First-principles data

We ran r2SCAN+D4 on In<sub>5</sub>As<sub>3</sub>S<sub>2</sub>O in Pmm2 and found that its hole mass (harmonic mean over directions) is 0.270 m_e.
We ran r²SCAN on Pd<sub>2</sub>Cu<sub>2</sub>Zn in I4/mmm (lattice fixed to that of Pd<sub>2</sub>Au<sub>2</sub>Zn) and found that its density of states within about 0.2 eV of the Fermi level is 0.295 states/eV per atom.
When Ga<sub>2</sub>Al<sub>4</sub>PNAs<sub>4</sub> in Cm ([001]–[010] shear strain: +1.5%) is calculated with MGGAC, the theoretical smallest direct gap is 1.308 eV.
We ran r²SCAN on LiNbO<sub>3</sub> in P4mm and found that its volume is 13 Å³ per atom. In the lab, LiNbO3 (R3c) shows a volume of 10.62 Å³/atom (diffraction).
When YGe<sub>2</sub>TaO<sub>8</sub> in I-4 is calculated with HSE (remark: doubtful: it includes the strain energy of another functional's geometry), the formation energy is -2.5 eV per atom.
We ran GGA-PBEsol on PdSbAs in Pmn2<sub>1</sub> ((001) plane strained biaxially by -0.8%) and found that its volume is 21 Å³ per atom.
When B2 WMo is calculated with TPSS, the theoretical band gap is 0.0 eV.
We ran MACE-MPA-0 (machine-learned potential) on Nb<sub>3</sub>RuCN<sub>2</sub> in Immm and found that its bulk modulus is 270 GPa.
We ran HSE on Si in C2/m (at 0.5 GPa) and found that its theoretical smallest direct gap is 1.141 eV. Measurements on Si (diamond, Fd-3m) at ambient pressure find a smallest direct gap of 3.4 eV (approximate).
When Sr2MgAu in R3m is calculated with GGA-PBEsol, the bulk modulus is 21 GPa.
When InGa<sub>5</sub>As<sub>6</sub> in P31m is calculated with MS2 (remark: doubtful: it includes the strain energy of another functional's geometry), the energy of mixing from InAs and GaAs in the P63mc structure is 5.813 meV/atom.
When CePdP in P6<sub>3</sub>/mmc is calculated with GGA-PBEsol, the lowest optical phonon at the zone centre (negative if imaginary) is 50.42 cm⁻¹.
We ran optB88-vdW on KTl<sub>2</sub>InBr<sub>4</sub> in P2/m ((100) plane strained biaxially by -1.6%) and found that its theoretical band gap is 1.8 eV.
When Ca<sub>2</sub>CuSi in Amm2 is calculated with PET-OMAD-S (machine-learned potential), the formation energy is -0.3 eV per atom.
We ran DFT-LDA on Cu and found that its density of states within about 0.2 eV of the Fermi level is 0.286 states/eV per atom and its mean Fermi velocity is 11.21 10⁵ m/s.
When ZrCoPtZn in F-43m is calculated with HSE, the density of states within about 0.2 eV of the Fermi level is 0.283 states/eV per atom, the spin polarisation near the Fermi level is 87.44 %, the shear modulus (Hill average) is 54.88 GPa, the Young's modulus (Hill average) is 147.1 GPa, the elastic constant C11 is 194.5 GPa and the elastic constant C12 is 132.2 GPa.